Computed values

With HSE06, we obtain for a Na-for-Ti substitution (Na_Ti) in α-PbO2-type TiO2 (1 in 8) (remark: doubtful) a calculated widest gap near the Fermi level of 1.912 eV. In experiments on TiO2 (Pbcn), the optical gap is 3.18 eV (nanostructure, roughly, taken as an indirect gap, at an unstated temperature, by EELS and diffuse reflectance, on a nanocrystalline powder).

With r2SCANh, we obtain for hexagonal LaCuO2 (P63/mmc) a calculated widest gap near the Fermi level of 3.702 eV and a calculated gap between filled and empty levels of 3.702 eV.